Calculated properties

ordered In$_{0.4}$Ga$_{0.6}$P$_{0.4}$As$_{0.6}$ [Cm] (under biaxial strain of +1% in the (010) plane) was studied in GGA-PBEsol, where its strain energy per atom equals 1.948 meV/atom and its mean biaxial stress (tension positive) equals 1.387 GPa.
Within GGA-PBEsol, TiPtSi [Pnma] is found to have a cell parameter a of 6.303 Å, a cell parameter along the b axis of 3.778 Å, a lattice parameter c of 7.327 Å, a mass density of 10.32 g/cm³ and an avg. NN distance r$_{NN}$ of 2.463 Å. Experiment gives it a = 6.335, b = 3.801, c = 7.336 Å (powder XRD, on the paper's own axes).
Within BLYP, In$_{2}$Ga$_{3}$AlN$_{6}$ [Cm] (under biaxial strain of +1.5% in the (100) plane) is found to have a harmonic mean of the directional hole effective masses of 0.357 m0.
Within LDA, ordered In$_{0.25}$Ga$_{0.75}$Se [P3m1] (lattice parameters set to InGa$_{3}$S$_{4}$ values) is found to have a theoretical smallest direct gap of 1.077 eV.
TiO$_{2}$ [P4$_{1}$2$_{1}$2] (at p = 6 GPa) was studied in GGA-PBEsol, where its cell volume per atom equals 11.0 Å³ per atom. When TiO2 (P42/mnm) at ambient pressure is measured, the volume is 10.40 Å³/atom (diffraction).
MnFeAl2Sn2 [P-4m2] (-1.2% biaxial strain in the (001) plane) was studied in GGA-PBEsol, where its net magnetic moment μ equals 0.41 μB per atom.
Y3TlZnP4 [P-43m] (-1.6% biaxial strain in the (001) plane) was studied in PET-OMAD-S (machine-learned potential), where its cell volume per atom equals 28.5 Å³ per atom.
Within r²SCAN, KBiHf2O6 [Amm2] (at 5 GPa) is found to have a harmonic mean of the directional hole effective masses of 1.708 m0.
Within r2SCAN+SOC, YB$_{3}$O$_{6}$ [Ibam] (under biaxial strain of +2.4% in the (100) plane) is found to have an electron effective mass of 1.08 m0.
Hg3SiTe [Pmmm] was studied in MACE-MPA-0 (machine-learned potential), where its bulk modulus equals 33 GPa.
ordered CdCl$_{1.5}$Br$_{0.5}$ [P3m1] was studied in PBE+D4, where its harmonic mean of the directional hole effective masses equals 1.081 m0.
CuSe [P63/mmc] (started as NiAs type) was studied in PBE+D3(BJ), where its mass density equals 7.172 g/cm³, its avg. NN distance r$_{NN}$ equals 2.563 Å, its cell parameter a equals 3.819 Å, its lattice parameter c equals 5.224 Å and its minimum pair distance r$_{min}$ around Cu sites equals 2.563 Å. In the lab, CuSe (klockmannite, P63/mmc) shows a density of 6.12 g/cm³ (calculated from X-ray cell).